DFT results

According to DFT (PBEsol), Nb$_{2}$CoMo$_{6}$ in C2/m has a theoretical density of 9.892 g/cm^3, a mean NN distance of 2.685 Å, a lattice constant a of 12.94 Å, a lattice constant b of 4.434 Å, a c-axis lattice parameter of 5.158 Å and a lattice parameter β (conventional cell) of 111.5 deg. At the HSE06+D3 level, InGa$_{3}$Te$_{4}$ in R3m shows a theoretical density of 5.364 g/cm^3, a mean NN distance of 2.620 Å, a lattice constant a of 4.146 Å, a c-axis lattice parameter of 52.04 Å and a mean distance d$_{avg}$ of the 3 nearest atoms from the Te site of 2.716 Å. According to r2SCAN+D3(BJ), C$_{4}$H$_{5}$N$_{3}$Se in P-1 has a theoretical density of 2.047 g/cm^3, a mean NN distance of 1.188 Å, a lattice constant a of 6.440 Å, a lattice constant b of 6.576 Å and a mean distance d$_{avg}$ of the 2 nearest atoms from the Se site of 1.932 Å. At the HSE06 hybrid DFT level, Sr$_{2}$TeSe$_{2}$ in I4/mmm shows a theoretical density of 4.920 g/cm^3, a mean NN distance of 2.942 Å, a lattice constant a of 4.328 Å and a mean distance d$_{avg}$ of the 5 nearest atoms from the Sr site of 3.132 Å. At the DFT (PBEsol) level, Sr$_{2}$P$_{2}$O$_{5}$ in Immm shows a theoretical density of 3.020 g/cm^3, a mean NN distance of 1.834 Å, a lattice constant a of 3.724 Å, a lattice constant b of 5.751 Å, a c-axis lattice parameter of 16.29 Å and a mean distance d$_{avg}$ of the 3 nearest atoms from the P site of 1.687 Å. At the r2SCAN meta-GGA level, Ag$_{5}$Ni$_{3}$ in P2/m shows a theoretical density of 10.15 g/cm^3, a mean NN distance of 2.558 Å, a lattice constant a of 6.924 Å, a lattice constant b of 2.764 Å, a c-axis lattice parameter of 6.984 Å and a lattice parameter β (conventional cell) of 118.8 deg. According to DFT (PBEsol), HgFe in P4/mmm (remark: not the ground state) has a theoretical density of 13.39 g/cm^3, a mean NN distance of 2.745 Å, a lattice constant a of 3.114 Å, a c-axis lattice parameter of 3.280 Å and a mean distance d$_{avg}$ of the 12 nearest atoms from the Hg site of 2.868 Å. According to r2SCAN meta-GGA, Ir$_{2}$RhTe$_{8}$ in P-1 has a theoretical density of 9.119 g/cm^3, a mean NN distance of 2.672 Å, a lattice constant a of 6.493 Å, a lattice constant b of 6.493 Å, a c-axis lattice parameter of 6.516 Å and a d$_{avg}$ (Te site to first-shell neighbours) of 2.742 Å. According to r2SCAN meta-GGA, GaAlBi$_{2}$ in Pmm2 has a theoretical density of 6.646 g/cm^3, a mean NN distance of 2.753 Å, a lattice constant a of 4.508 Å, a lattice constant b of 4.509 Å, a c-axis lattice parameter of 18.98 Å and a mean distance d$_{avg}$ of the 4 nearest atoms from the Bi site of 2.754 Å. When unstrained PtAl (P213) is measured, the density is 12.8 g/cm³ (X-ray). At the r2SCAN meta-GGA level, FeSi-type PtAl (under uniaxial strain of -1.6% in the [001] direction) shows a theoretical density of 12.78 g/cm^3, a mean NN distance of 2.572 Å, a d$_{min}$(Pt–first shell) of 2.572 Å, a longest Pt–X distance (X = first-shell neighbor) of 2.621 Å and a ⟨ε$_{⊥}$⟩ of 0.513 %. According to r2SCAN+rVV10, SnReSe4 in C2/m has a theoretical density of 7.087 g/cm^3, a mean NN distance of 2.572 Å, a lattice constant a of 13.45 Å, a lattice constant b of 3.726 Å, a c-axis lattice parameter of 6.649 Å and a lattice parameter β (conventional cell) of 119.2 deg. At the DFT (PBEsol) level, CrPdNi$_{2}$ in F222 shows a theoretical density of 9.666 g/cm^3, a mean NN distance of 2.542 Å, a lattice constant a of 5.083 Å, a lattice constant b of 5.088 Å, a c-axis lattice parameter of 7.329 Å and a mean distance d$_{avg}$ of the 12 nearest atoms from the Pd site of 2.559 Å. At the r2SCAN meta-GGA level, Sr$_{4}$Al$_{5}$La in P4/mmm shows a theoretical density of 3.430 g/cm^3, a mean NN distance of 3.377 Å, a lattice constant a of 3.941 Å, a c-axis lattice parameter of 19.46 Å and a d$_{avg}$ (Al site to first-shell neighbours) of 3.514 Å. At the r2SCAN+D3(BJ) level, TiPt2S2Se4 in P3m1 shows a theoretical density of 7.306 g/cm^3, a mean NN distance of 2.474 Å, a lattice constant a of 3.621 Å, a c-axis lattice parameter of 16.38 Å and a mean distance d$_{avg}$ of the 6 nearest atoms from the Ti site of 2.520 Å. At the r2SCAN meta-GGA level, Ni3AuS in Pm-3m shows a theoretical density of 9.731 g/cm^3, a mean NN distance of 2.222 Å, a lattice constant a of 4.104 Å and a mean distance d$_{avg}$ of the 6 nearest atoms from the S site of 2.052 Å. At the r2SCAN meta-GGA level, CoMo$_{2}$Ni$_{3}$GeSi$_{5}$ in P4mm shows a theoretical density of 7.026 g/cm^3, a mean NN distance of 2.386 Å, a lattice constant a of 3.159 Å, a c-axis lattice parameter of 15.15 Å and a mean distance d$_{avg}$ of the 12 nearest atoms from the Mo site of 2.738 Å. According to r2SCAN meta-GGA, Ag$_{9}$Li in P4/m has a theoretical density of 9.537 g/cm^3, a mean NN distance of 2.867 Å, a lattice constant a of 6.458 Å, a c-axis lattice parameter of 4.082 Å and a mean distance d$_{avg}$ of the 12 nearest atoms from the Li site of 2.871 Å. According to DFT (PBEsol), NdSCl in P4/nmm has a theoretical density of 5.457 g/cm^3, a mean NN distance of 2.797 Å, a lattice constant a of 4.175 Å, a c-axis lattice parameter of 7.394 Å and a mean distance d$_{avg}$ of the 12 nearest atoms from the Cl site of 3.069 Å. At the r2SCAN meta-GGA level, PtIn$_{4}$ in Im-3m shows a theoretical density of 8.654 g/cm^3, a mean NN distance of 2.732 Å, a lattice constant a of 6.309 Å and a mean distance d$_{avg}$ of the 8 nearest atoms from the Pt site of 2.732 Å. At the r2SCAN meta-GGA level, Nb$_{15}$Mn in Cmmm shows a theoretical density of 8.595 g/cm^3, a mean NN distance of 2.783 Å, a lattice constant a of 6.537 Å, a lattice constant b of 9.253 Å, a c-axis lattice parameter of 9.254 Å and a mean distance d$_{avg}$ of the 8 nearest atoms from the Mn site of 2.771 Å. According to r2SCAN meta-GGA, WCrCo in Imma has a theoretical density of 13.34 g/cm^3, a mean NN distance of 2.458 Å, a lattice constant a of 4.594 Å, a lattice constant b of 4.795 Å, a c-axis lattice parameter of 6.665 Å and a mean distance d$_{avg}$ of the 6 nearest atoms from the Co site of 2.367 Å. In experiments on TiSi2 (P6422), a = 4.69, c = 6.49 Å (film, Bragg-Brentano X-ray diffraction). In experiments on TiSi2 (orthorhombic, Fddd), the density is 4150 kg/m³. At the r2SCAN meta-GGA level, hexagonal C40 TiSi$_{2}$ shows a theoretical density of 4.113 g/cm^3, a mean NN distance of 2.564 Å, a lattice constant a of 4.710 Å, a c-axis lattice parameter of 6.559 Å and a mean distance d$_{avg}$ of the 10 nearest atoms from the Ti site of 2.666 Å. According to r2SCAN meta-GGA, La2HfSn2 in Immm has a theoretical density of 7.616 g/cm^3, a mean NN distance of 3.108 Å, a lattice constant a of 4.545 Å, a lattice constant b of 6.602 Å, a c-axis lattice parameter of 10.08 Å and a mean distance d$_{avg}$ of the 4 nearest atoms from the Hf site of 2.906 Å. According to r2SCAN+D3(BJ), C$_{6}$H$_{8}$N$_{2}$Se$_{2}$ in P2$_{1}$/c has a theoretical density of 2.140 g/cm^3, a mean NN distance of 1.285 Å, a lattice constant b of 12.30 Å, a c-axis lattice parameter of 8.952 Å and a lattice parameter β (conventional cell) of 95.05 deg. According to r2SCAN meta-GGA, Mo$_{4}$Re in I4/m has a theoretical density of 12.21 g/cm^3, a mean NN distance of 2.700 Å, a lattice constant a of 7.025 Å, a c-axis lattice parameter of 3.142 Å and a mean distance d$_{avg}$ of the 8 nearest atoms from the Re site of 2.726 Å. At the DFT (PBEsol) level, CdHgV$_{2}$O$_{6}$ in P1 (ordered, space group P1, 50% unlike pairs) shows a theoretical density of 4.612 g/cm^3, a mean NN distance of 1.812 Å, a lattice constant a of 5.576 Å, a lattice constant b of 7.193 Å and a c-axis lattice parameter of 9.869 Å. At the r2SCAN meta-GGA level, LuV$_{4}$Cu$_{3}$O$_{12}$ in Im-3 shows a theoretical density of 6.566 g/cm^3, a mean NN distance of 1.958 Å, a lattice constant a of 7.275 Å and a mean distance d$_{avg}$ of the 12 nearest atoms from the Lu site of 2.517 Å. At the HSE06 hybrid DFT level, MgZnSe$_{2}$ in Cm shows a theoretical density of 4.160 g/cm^3 and a mean NN distance of 2.496 Å. According to r2SCAN meta-GGA, MgRu4Ga3 in R-3m has a theoretical density of 9.581 g/cm^3, a mean NN distance of 2.568 Å, a lattice constant a of 4.275 Å, a c-axis lattice parameter of 20.95 Å and a d$_{avg}$ (Ru site to first-shell neighbours) of 2.717 Å. At the HSE06 hybrid DFT level, Cs$_{2}$NaInClF$_{5}$ in I4mm shows a theoretical density of 4.329 g/cm^3, a mean NN distance of 2.390 Å, a lattice constant a of 6.541 Å, a c-axis lattice parameter of 9.575 Å and a mean distance d$_{avg}$ of the 5 nearest atoms from the In site of 2.103 Å. At the r2SCAN meta-GGA level, Cd$_{2}$Pb$_{4}$Se$_{3}$S$_{3}$ in P1 shows a theoretical density of 7.310 g/cm^3, a mean NN distance of 2.790 Å, a lattice constant a of 6.105 Å, a lattice constant b of 7.191 Å, a c-axis lattice parameter of 8.346 Å and a mean distance d$_{avg}$ of the 4 nearest atoms from the Pb site of 2.964 Å. According to r2SCAN meta-GGA, BaAu4Sn in F-43m has a theoretical density of 12.80 g/cm^3, a mean NN distance of 3.039 Å, a lattice constant a of 8.153 Å and a mean distance d$_{avg}$ of the 16 nearest atoms from the Ba site of 3.419 Å.